Computed values

Ag₅CuSn₂ (space group Pmm2), (100) biaxial strain, ε = -3%
functional: rev-vdW-DF2
theoretical E_g: 0.00 eV

plumbous oxide (PbO), two-dimensional structure
functional: PBE0
theoretical E_g: 4.10 eV

Al8C3Sn3 (space group C2/m), at 7.5 GPa
functional: GGA-PBEsol
distance from Sn to its farthest first-shell neighbor: 3.184 angstrom
volumetric strain: -7.892 %

tungsten(IV) sulfide (WS₂) (space group P6₃/mmc), (0001) biaxial strain, ε = -1.2%
functional: r²SCAN+D3(BJ)-ATM
remark: without LO-TO splitting
highest optical phonon frequency at Γ: 448 cm-1
experimental value: WS2 (P63/mmc): highest zone-centre phonon 438 cm⁻¹ (at 300 K, by infrared reflectance, on a pressed pellet)

ordered TiPtSi₀.₅Ge₀.₅ (space group P4̄m2)
functional: PET-OMat-S (machine-learned potential)
cell volume per atom: 17.5 Å^3/atom

diindium trioxide (In₂O₃) (space group P3̄m1)
functional: GGA-PBEsol
theoretical E_g: 0.65 eV
experimental value: In2O3 (Ia-3): band gap 2.62 eV (single crystal, indirect forbidden, optical absorption)

RhCo3 (space group P-6m2), +3.6% uniaxial strain along [0001]
functional: GGA-PBEsol
electronic density of states near the Fermi level (within about 0.4 eV): 1.167 states/eV per atom
maximum site-projected spin moment: 1.645 Bohr magnetons
strain energy: 16.06 meV atom⁻¹
σ_uniaxial (tensile > 0): 12.66 GPa

FeNiO2 (space group P4/mmm), -1.5% biaxial strain in the (001) plane
functional: r²SCAN+rVV10
electronic density of states near the Fermi level (within about 0.2 eV): 0.637 states/eV per atom
average band velocity magnitude at E_F: 1.494 10⁵ m/s
spin polarization near the Fermi level: -99.99 %
maximum site-projected spin moment: 3.790 Bohr magnetons